| crystal | space group | case | functional | result | experiment |
|---|---|---|---|---|---|
| Cu$_{2}$NiGeO$_{4}$ | No. 12 | - | HSE06 | largest atomic moment 1.69 μB; magnetisation 0.00 T; lead of parallel spins over the best other order -5 meV per magnetic atom | - |
| Pd$_{5}$CuBe$_{3}$ | No. 107 | - | r2SCAN | shear modulus 74 GPa; Young's modulus 195 GPa | - |
| BeAs$_{2}$ | No. 15 | - | MPB, on r²SCAN with the gap of HSE06 | least pitch of two waveguides at 1550 nm 1024 nm | - |
| Rb3MgTiBr9 | P-31m | - | r²SCAN with independent particles and HSE06's gap, at 589 nm | birefringence at 589 nm, if that lies below the direct gap 0.014; refractive index at 589 nm, if that lies below the direct gap 2.02 | - |
| CsK$_{2}$ScTe$_{3}$ | No. 12 | temperature: 300 | Boltzmann equation in PET-MAD, on a structure that the potential relaxed and DFT didn't | share of the lattice thermal conductivity that is tunnelling between modes at 300 K by the Boltzmann equation in a learned potential 30.94 %; share of the heat-carrying phonons' scattering that is by four-phonon collisions at 300 K by the Boltzmann equation in a learned potential 29.7 %; free path beyond which half of the heat is carried at 300 K by the Boltzmann equation in a learned potential 4.9 nm; lattice thermal conductivity along a at 300 K by the Boltzmann equation in a learned potential 0.37 W/(m K); lattice thermal conductivity along b at 300 K by the Boltzmann equation in a learned potential 0.22 W/(m K); lattice thermal conductivity along c at 300 K by the Boltzmann equation in a learned potential 0.30 W/(m K) | - |
| Mg$_{4}$Al$_{2}$Te$_{7}$ | No. 9 | - | r²SCAN, static, by perturbation theory | powder's static d 9.17 pm/V; static d for like polarisations in the best direction 18.64 pm/V | - |
| CuAuSiTe3 | Cc | - | r2SCAN | bulk modulus 55 GPa | - |
| BaBi$_{2}$O$_{4}$ | No. 12 | - | r2SCAN | reflectance at 58.4 nm by TDDFT 5.5 %; reflectance at 30.4 nm by TDDFT 0.41 %; depth of absorption at 58.4 nm by TDDFT 10.1 nm; depth of absorption at 30.4 nm by TDDFT 23.0 nm | - |
| GeSbSe | No. 12 | - | r²SCAN+rVV10 | energy of formation -0.10 eV per atom | - |
| aluminum orthotantalate | No. 109 | - | HSE06 | volume 10.3 Å³ per atom | AlTaO4 (C2/m): volume = 11.73 Å³/atom (diffraction) |
| TiNi2In2 | P-3m1 | - | G₀W₀@r²SCAN | lifetime of electrons at 2 eV by G0W0 2.7 fs; inelastic mean free path of electrons at 2 eV by G0W0 1.4 nm; inelastic mean free path of electrons at 5 eV by G0W0 1.1 nm; lifetime of holes at 2 eV by G0W0 9.5 fs; inelastic mean free path of holes at 2 eV by G0W0 1.2 nm | - |
| ordered ZnHf$_{0.5}$Zr$_{0.5}$N$_{2}$ | No. 26 | - | r2SCAN | net moment 0.00 μB per atom | - |
| Nb$_{2}$SiTe$_{4}$ | No. 14 | - | r²SCAN+rVV10 | energy of formation -0.56 eV per atom | - |
| NaGa$_{2}$(N$_{3}$)N$_{2}$ | No. 36 | - | r²SCAN, on the structure from r²SCAN | electronic permittivity in r2SCAN 3.79 | - |
| HfW$_{2}$Re | No. 225 | - | r2SCAN | volume 16.3 Å³ per atom | - |
| TaWB2 | I-4m2 | - | r2SCAN | volume 10.8 Å³ per atom | - |